Simulation summary

## Pb3SnTe4 (R-3m)
GFN1-xTB (tight binding) results
remark: without LO-TO splitting
top optical phonon: 192 cm⁻¹
lab value: Sn0.25Pb0.75Te (alloy, Fm-3m): highest zone-centre phonon 35.7 cm⁻¹ (film, 300 K, infrared reflectivity)

## LuPd2Ag (P4/mmm)
DFT-r2SCAN results
lowest optical phonon at the zone centre (negative if imaginary): 104.4 cm⁻¹

## Ti4PtLi (P4/mmm)
DFT-PBEsol results
remark: without LO-TO splitting
top optical phonon: 390 cm⁻¹

## CaIn4Zn2 (I4/mmm)
DFT-HSE06 results
volume: 23.9 Å³ per atom

## Cd3Se2Te3Zn2 (Imm2), ε_biax = -1% in the (010) plane
Stillinger-Weber (force field) results
volume: 28.8 Å³ per atom

## As2BiCsZn4 (P4/mmm), uniaxially strained by -1% along [001]
HISS results
remark: doubtful
calculated band gap: 0.32 eV

## ORb2Se2Zn2 (C2/m)
PBEsol+D3(BJ)+U results
calculated smallest direct gap: 1.982 eV

## Al3CoNiRu (P3m1)
HSE12s results
density of states within about 0.2 eV of the Fermi level: 0.336 states/eV per atom